Calculated properties

Formula; Symmetry; experimental value; Method; Remark; Result
cubic Pt3Bi2S2; I2_13; -; r2SCAN; -; "mean Bader charge (Pt) -0.28 e; mean Bader charge (Bi) 0.86 e; mean Bader charge (S) -0.44 e"
cubic thulium dihydride; -; -; r2SCAN; -; "permittivity at 633 nm (ε1) 1.5; permittivity at 633 nm (ε2) 0.35"
monoclinic Ta6W; C2/m; -; r2SCAN; -; resistivity times mean free path along worst axis 8.88 ×10⁻¹⁶ Ω m²
hexagonal PaCu2Sn; P6_3/mmc; -; r2SCAN; -; resistivity times mean free path along worst axis 91.8 ×10⁻¹⁶ Ω m²
orthorhombic La5NiSn2; Pbam; -; r2SCAN; -; bulk modulus 49 GPa
Ca2Zn4Ga3Ge; P-4m2; -; r2SCAN; -; "wavelength (dip in reflectance) 570 nm; reflectance (dip in reflectance) 53 %"
Ba5NiAu; C2/c; -; r2SCAN; -; "mean Bader basin volume (Ba) 48.9 Å³; mean Bader basin volume (Ni) 40.7 Å³; mean Bader basin volume (Au) 54.8 Å³"
monoclinic In6Sn5; C2/m; -; r2SCAN; -; "interband ε2 (3 eV) 8.3; interband ε2 (5 eV) 2.1"
monoclinic SrBi2IrO6; P2_1/c; -; r2SCAN; -; "quadrupole coupling size (Bi) 398 MHz; highest NQR line (Bi) 62.3 MHz"
hexagonal CsSmS2; P6_3/mmc; -; HSE06; 4f levels left out; calculated least direct gap 3.57 eV
NbV3C2P2; P3m1; -; r2SCAN; -; energy of formation -0.78 eV per atom
orthorhombic Mg5Pd6In; Immm; -; r2SCAN; -; "states at the Fermi level per eV per atom of its element (Pd 4d) 0.22; states at the Fermi level per eV per atom of its element (In 5s) 0.080; states at the Fermi level per eV per atom of its element (In 5p) 0.70"
tetragonal Sr2CoZnN; P4/mmm; -; r2SCAN; -; "field gradient Vzz (Sr) -11.2 ×10²¹ V/m²; field gradient's asymmetry (Sr) 0.38; quadrupole coupling size (Sr) 82.4 MHz; highest NQR line (Sr) 13.6 MHz; field gradient Vzz (Co) 0.01 ×10²¹ V/m²; field gradient Vzz (Zn) -2.25 ×10²¹ V/m²"
BaMnF4; I41/amd; -; r2SCAN+U; -; "quadrupole coupling size (Mn) 46.9 MHz; highest NQR line (Mn) 14.1 MHz; field gradient Vzz (F) 4.32 ×10²¹ V/m²; field gradient's asymmetry (F) 0.15"
orthorhombic molybdenum monoboride; -; MoB (I41/amd): bulk modulus = 311 GPa (powder, angle-dispersive X-ray diffraction in a diamond anvil cell); r2SCAN; -; bulk modulus 324 GPa
TlBaNpCl6; P-31c; -; r2SCAN+U; -; magnetisation 0.14 T